DFT results

With PET-MAD-S 1.6 (machine-learned potential), we obtain for CdMg₅O₆ [C2/m] (under biaxial strain of +1.5% in the (001) plane, other dimensions fixed) a strain energy per atom of 5.253 meV per atom and an average in-plane stress (tensile positive) of 5.401 GPa. In experiments on Fe0.5Ni0.5 (alloy, Fm-3m), the ordered moment is 2.6 μB (for Fe, neutron diffraction and magnetometry). Calculations on L10 FeNi [P4/mmm] with DFT-LDA yield an electronic density of states near the Fermi level (within about 0.2 eV) of 0.736 states/eV per atom, an average band velocity magnitude at EF of 3.981 10⁵ m/s, a spin polarization near the Fermi level of -20.00 % and a maximum local spin moment of 2.413 μ_B. Calculations on In2GeGa2Te5 [R3m] (-0.5% biaxial strain in the (0001) plane) with GGA-PBEsol yield a volume of 26.5 Å³ per atom. Calculations on Bi₃SbTe₆ [R3m] (under biaxial strain of +1% in the (001) plane) with PBE+D3(BJ) yield a strain energy per atom of 1.231 meV per atom and an average in-plane stress (tensile positive) of 0.615 GPa. Calculations on a sheet of InSbSeTe₂ with PBE+rVV10L (remark: doubtful) yield an E_vac − E_VBM of 4.88 eV. Calculations on BC8 silicon (under biaxial strain of +3% in the (001) plane, other dimensions fixed) with GGA-PBE yield a strain energy per atom of 20.09 meV per atom and an average in-plane stress (tensile positive) of 5.580 GPa. Calculations on NbVO₄ [Cmmm] (under biaxial strain of +3% in the (001) plane, other dimensions fixed) with GGA-PBEsol yield a magnetic moment of 0.30 μB/atom. Calculations on Ta₃S₄ [C2/m] (uniaxial strain ε = -2% along [100]) with GGA-PBE yield an electronic density of states near the Fermi level (within about 0.2 eV) of 0.442 states/eV per atom, a strain energy per atom of 3.134 meV per atom and a uniaxial stress (+ tensile, − compressive) of -2.817 GPa. With GGA-PBEsol, we obtain for NaK₂Cl₃ [P-3m1] (17% unlike-species pairs, P3m1 ordering) (remark: doubtful: it includes the strain energy of another functional's geometry) an E_f of -1.94 eV/atom. Calculations on ordered MoS₁.₅Te₀.₅ [P3m1] with GGA-PBEsol yield a calculated electronic band gap of 0.17 eV. With DFT-LDA, we obtain for a sheet of germanium selenide (εxx = +3%, other strain components zero, x ∥ shortest lattice vector) a conduction band minimum below the vacuum level of 3.75 eV. With r²SCAN, we obtain for ordered Ta₀.₄Nb₀.₆C [R-3m] a crystal density of 10.38 g/cm3, an average nearest-neighbor distance of 2.230 Å, a lattice parameter a of 3.164 Å, a c of 38.79 Å and an average distance from the C site to its 6 nearest neighbors of 2.238 Å. Calculations on SnHf₂O₆ [P-3m1] (at 10 GPa) with PET-MAD-S 1.6+D3(BJ) (machine-learned potential) yield a lowest optical phonon frequency at Γ (imaginary shown as negative) of 93.61 cm-1. With GGA-PBEsol, we obtain for Cu₆Pt [R-3m] an E_f of -0.02 eV/atom. With MACE-MPA-0 (machine-learned potential), we obtain for In₂BiYO₆ [P-3m1] a volume of 15.1 Å³ per atom. Calculations on Hf₃PbSr₂O₉ [P4/mmm] with MACE-MPA-0 (machine-learned potential) yield a volume of 14.3 Å³ per atom. With GGA-PBE, we obtain for ordered Mg₀.₅Hg₀.₅S₀.₆₂₅Se₀.₃₇₅ [R3m] (remark: doubtful: it includes the strain energy of another functional's geometry) an E_f of -0.70 eV/atom. Experimentally, unstrained CdS (F-43m) has a volume of 24.81 Å³/atom (diffraction). Calculations on zinc-blende CdS [F-43m] (-1.5% biaxial strain in the (111) plane) with Stillinger-Weber (force field) yield a volume of 24.3 Å³ per atom. Calculations on ordered AlTe₀.₃₇₅Se₀.₃₇₅S₀.₂₅ [Pm] with PBE+D3(BJ) yield a calculated electronic band gap of 0.83 eV. In the lab, unstrained GeO2 (P42/mnm) shows a static permittivity of 14.5 (single crystal, in the basal plane, infrared reflectance). Calculations on rutile germanium dioxide [P4₂/mnm] (under biaxial strain of +1% in the (001) plane) with r²SCAN yield a static dielectric constant κ of 13.8. With PET-OMat-S (machine-learned potential), we obtain for Ga₂SrLi₂ [I4/mmm] (under biaxial strain of +3% in the (001) plane) a lowest optical phonon frequency at Γ (imaginary shown as negative) of 68.14 cm-1. With GGA-PBEsol, we obtain for Ti₂LaCsSe₆ [P-6m2] (in the CsLaZr₂Se₆ lattice) an electronic density of states near the Fermi level (within about 0.2 eV) of 0.325 states/eV per atom. Calculations on VF₂Cl [P4/mmm] with GGA-PBE yield a lattice parameter a of 3.890 Å, a c of 4.776 Å, a crystal density of 2.858 g/cm3, an average nearest-neighbor distance of 2.056 Å, a shortest Cl–X distance (X in the first shell) of 2.388 Å and a d_max from Cl to its first coordination shell of 2.388 Å. With HSE06@PBE, we obtain for GeC [Pnnm] a calculated Eg^dir of 1.845 eV. When LaAlSi (I41md) is measured, a = 4.306, c = 14.664 Å (single crystal, 150 K, single-crystal X-ray diffraction). With GGA-PBE, we obtain for LaAlSi [I41md] a crystal density of 4.692 g/cm3, an average nearest-neighbor distance of 2.721 Å, a lattice parameter a of 4.322 Å, a c of 14.70 Å and an average distance from the Si site to its 3 nearest neighbors of 2.472 Å. With TPSS, we obtain for lead titanate [I4/mcm] (remark: doubtful: it includes the strain energy of another functional's geometry) an E − E(Pm-3m) of -0.45 meV per atom. Calculations on Co6Pd [P-3m1] (+1.5% biaxial strain in the (0001) plane) with GGA-PBEsol (remark: doubtful) yield an electronic density of states near the Fermi level (within about 0.4 eV) of 0.979 states/eV per atom and a spin polarization near the Fermi level of -55.92 %. With GGA-PBEsol, we obtain for Al₂GaYN₄ [P-42m] (uniaxial strain ε = +1% along [001]) a lattice parameter a of 4.582 Å, a c of 4.725 Å, a crystal density of 4.495 g/cm3, an average nearest-neighbor distance of 1.971 Å, a shortest Ga–X distance (X in the first shell) of 2.002 Å and a d_max from Ga to its first coordination shell of 2.002 Å. With GGA-PBEsol, we obtain for Ti₂CdEuO₆ [Fm-3m] (at 12 GPa) a lattice parameter a of 7.585 Å, a crystal density of 6.943 g/cm3, an average nearest-neighbor distance of 2.053 Å and an average distance from the Cd site to its 12 nearest neighbors of 2.682 Å. With GGA-PBE, we obtain for CuO [P42/mmc] (+4.5% shear strain between [110] and [001]) an electronic density of states near the Fermi level (within about 0.2 eV) of 0.561 states/eV per atom, an average band velocity magnitude at EF of 2.916 10⁵ m/s, a strain energy per atom of 0.950 meV per atom and a shear stress σs of 0.627 GPa. Calculations on KMgYH6 [P3m1] with DFT-LDA yield a calculated Eg^dir of 2.113 eV. With SevenNet-0 (machine-learned potential), we obtain for ordered Sn₀.₇₅Ge₀.₂₅O₂ [Pmmm] a volume of 11.9 Å³ per atom.